How well do first-principles methods describe C8H3Cl3N2O2 (P-1)?

Volume. Calculations give 12.82 Å³/atom with r²SCAN+rVV10. Experiment gives 13.38 Å³/atom (174 K, diffraction).